Compound  Symmetry  Case  experimental value  Theory  Remark  Average volume per atom [Å³/atom]
orthorhombic Al3BP3As  Pmm2  -1.5% equibiaxial strain in (001)  -  DFT (r2SCAN)  -  18.3
monoclinic Ga3AlNAs3  Pm  -0.5% equibiaxial strain in (001)  -  B3LYP  -  19.9
orthorhombic ZrNiSi  Pnma  -  -  PET-OMAD-S (machine-learned potential)  -  14.6
monoclinic ordered Cs0.5K1.5AuSb  Pm  -  -  DFT (r2SCAN)  -  36.3
zinc-blende ZnTe  -  ε_[111] = +1%, uniaxial  unstrained ZnTe (F-43m): volume 28.22 Å³/atom (diffraction)  DFT (r2SCAN)  -  28.7
ZrPd2Au  I4/mmm  -  -  DFT-LDA  -  16.0
trigonal Pt3Au2  P-3m1  +1% equibiaxial strain in (11-20)  -  PET-OMAD-S (machine-learned potential)  -  15.9
YPd  Cmcm  -  -  OFR2  -  21.8
AgCuSb  F-43m  -  -  DFT (r2SCAN)  -  19.5
tetragonal BaO2  I4/mmm  +1.5% uniaxial strain along [110]  unstrained BaO2 (I4/mmm): volume 16.33 Å³/atom (diffraction)  CHGNet 0.3.0 (machine-learned potential)  -  17.5
monoclinic ordered Cd0.5Hg0.25Zn0.25Te  Pm  -  -  DFT (r2SCAN)  -  33.6
monoclinic MgAg2SnSSe3  Cm  -  -  DFT (r2SCAN)  -  26.5
K5AuO2S  P4/mmm  -  -  SevenNet-l3i5 (machine-learned potential)  -  28.5
β-InCl  Cmcm  -  InCl (P213): volume 29.56 Å³/atom (diffraction)  hybrid DFT (HSE06)  -  31.2
BaPdLi2  R-3m  -  -  DFT (PBEsol)  -  24.2
orthorhombic CS2  Cmce  under an applied pressure of 3 GPa  -  PET-OMAD-S+D3(BJ) (machine-learned potential)  doubtful: it relaxed to a cell whose proportions differ from the given one's by over 8%  18.8